- CuCr2Se4 (Fd-3m): LAK net magnetization 0.8 μB per atom [experiment: saturation moment per atom 0.68 μB (5 K, magnetometry)]